When InGaTe3 [P63/mmc] is calculated with PBEsol, the atomic volume is 31.5 Å³/atom.

We ran SevenNet-0 (machine-learned potential) on Ge₃Si₅ [Amm2, No. 38] ((100) in-plane biaxial strain of -2%) and found that its atomic volume is 21.0 Å³/atom.

When YSc₂N₃ [P3̄m1, No. 164] (under 6 GPa pressure) is calculated with PBE, the atomic volume is 12.2 Å³/atom.

We ran PBE on ZrTa4C5 [R-3m] and found that its atomic volume is 11.5 Å³/atom.

We ran PET-MAD-S 1.6 (machine-learned potential) on NbTaRuCo₅ [Pmm2, No. 25] (under 2.5 GPa pressure) and found that its atomic volume is 12.1 Å³/atom.

We ran PET-MAD-S 1.6 (machine-learned potential) on Ti₆NbN₇ [R3̄m, No. 166] ([0001] axis strained uniaxially by -1.5%) and found that its atomic volume is 9.7 Å³/atom.

When MgCdNF [P3m1, No. 156] is calculated with MACE-MPA-0 (machine-learned potential), the atomic volume is 16.2 Å³/atom.

We ran LDA on CaPb3 [Pm-3m] and found that its atomic volume is 27.5 Å³/atom. Experiment gives CaPb3 (Pm-3m) a volume of 29.25 Å³/atom (diffraction).

We ran PBE on FeCo3 [P4/mmm] and found that its atomic volume is 11.1 Å³/atom.

We ran PBEsol on TaMoGe2Si2 [Cm] and found that its atomic volume is 14.6 Å³/atom.

When α-WSi₂ ((001) in-plane biaxial strain of +2%) is calculated with MACE-MPA-0 (machine-learned potential), the atomic volume is 13.9 Å³/atom. Measurements on unstrained WSi2 (I4/mmm) find a volume of 13.48 Å³/atom (diffraction).

When Ba₂SrTi₃O₉ [P4/mmm, No. 123] is calculated with MACE-MPA-0 (machine-learned potential), the atomic volume is 12.8 Å³/atom.